Calculations on Cu1 Hf1 Pd1 Ti1 (space group P4mm, no. 99) with optB88-vdW (remark: doubtful: it includes the strain energy of another functional's geometry) yield an E_form of -0.40 eV atom⁻¹. Calculations on Cd1 Pb1 Sn2 Te4 (space group P2/m, no. 10) (-2.4% strain along [001], no Poisson relaxation) with DFT-r2SCAN yield a lowest q = 0 optical phonon frequency ν_opt (minus sign if imaginary) of 19.57 cm^-1. Calculations on Ag2 Cl6 In1 Na1 (space group R3, no. 146) with MACE-MPA-0 (machine-learned potential) yield a lowest q = 0 optical phonon frequency ν_opt (minus sign if imaginary) of 29.42 cm^-1. In the lab, unstrained Sn (Fd-3m) shows a volume of 34.19 Å³/atom (diffraction). Calculations on alpha-elemental tin (space group Fd-3m, no. 227) (+1% biaxial strain parallel to (110)) with DFT-PBEsol yield an atomic volume of 35.4 Å³/atom. With DFT-PBEsol, we obtain for InGa2AlAs4 (space group I-4) an atomic volume of 24.0 Å³/atom. Calculations on H4 Pd1 Sr1 (space group Immm, no. 71) with r²SCAN+rVV10 yield a calculated band-gap energy of 1.76 eV. With HISS, we obtain for Ca2LaBiO6 (space group R-3) (remark: without LO-TO splitting) a top zone-centre optical mode of 678 cm^-1. With PET-OMAD-S (machine-learned potential), we obtain for Cu2 In1 Sr2 (space group Immm, no. 71) a lowest q = 0 optical phonon frequency ν_opt (minus sign if imaginary) of 85.83 cm^-1. With DFT-r2SCAN, we obtain for In4Sn4Bi3Sb (space group P-43m) (remark: doubtful) a density of states within about 0.4 eV of the Fermi energy of 0.452 states/eV per atom. With DFT-PBEsol, we obtain for Cl2 F1 H1 Sr2 (space group P-4m2, no. 115) (remark: without LO-TO splitting) a top zone-centre optical mode of 895 cm^-1. In the lab, SrF2 (Fm-3m) shows a formation enthalpy of -1214 kJ/mol (298 K). Calculations on cubic strontium difluoride with DFT (LDA) (remark: doubtful: it includes the strain energy of another functional's geometry) yield an E_form of -4.22 eV atom⁻¹. Calculations on MgZnIn4O8 (space group F-43m) (-2.25% uniaxial strain along [111]) with DFT-PBEsol (remark: without LO-TO splitting) yield a top zone-centre optical mode of 587 cm^-1. Calculations on As2 K1 Li1 Mg2 (space group P4mm, no. 99) with r²SCAN+D3(BJ) (remark: doubtful: it includes the strain energy of another functional's geometry) yield an E_form of -0.76 eV atom⁻¹. Calculations on GaAl2P2As (space group P3m1) (at 2 GPa) with PET-OMat-S (machine-learned potential) yield an atomic volume of 21.2 Å³/atom. Calculations on CaF2-type nickel disilicide with DFT-HSE06 yield a density of states within about 0.2 eV of the Fermi energy of 0.239 states/eV per atom and an avg. Fermi velocity v_F of 7.614 10⁵ m/s. Calculations on Pt3 Rb2 Se4 (space group Fmmm, no. 69) with DFT-HSE06 yield an atomic volume of 28.5 Å³/atom.